First-principles data

Task: estimate the r2SCAN+rVV10 result for tetragonal La2S5 [P42/mnm, No. 136].
Answer: D_calc 3.93 g cm⁻³ and energy of cohesion 5.19 eV per atom

Q: What does HSE06+D3 give for orthorhombic InCuBi2O6 [Pbca, No. 61]?
A: The cell volume per atom is 13.3 Å³/atom.

Q: What does r2SCAN give for orthorhombic Ru2Sc2Ba5O13 [Cmcm, No. 63]?
A: The shear modulus G is 78 GPa and the elastic modulus is 197 GPa.

Task: estimate the r2SCAN result for hexagonal AlFeMn [P63/mmc, No. 194].
Answer: energy gain ΔE of the spin-spiral (SS) state vs. the lowest collinear state 0.0 meV per magnetic atom, twist rate of the spin spiral 0 ° per nm, departure from collinearity between the closest mutually rotated neighbouring moments in the spiral 0.00 ° and proportion of the spin-twist energy penalty cancelled by competing interactions 35 %

Task: estimate the r2SCAN+U result for triclinic iron titanium trioxide [P-1, No. 2].
Answer: cell volume per atom 10.6 Å³/atom
Measurements on FeTiO3 (R-3) find a volume of 10.53 Å³/atom (diffraction).

Q: What does r2SCAN give for tetragonal BiZnNa [P4/nmm, No. 129]?
A: The net magnetization is 0.00 Bohr magnetons per atom.

Task: estimate the r2SCAN+U result for Mg3Ti3O8 [C2/m].
Answer: net magnetization 0.00 Bohr magnetons per atom

Q: What does r2SCAN give for orthorhombic MnMoGe [Pnma, No. 62]?
A: The maximum magnetic moment on an individual atom is 3.28 Bohr magnetons, the magnetization is 0.00 T, the magnitude of the spin polarization at the Fermi level is 0.00 % and the E(lowest non-FM order) − E(FM) is -113 meV per magnetic atom.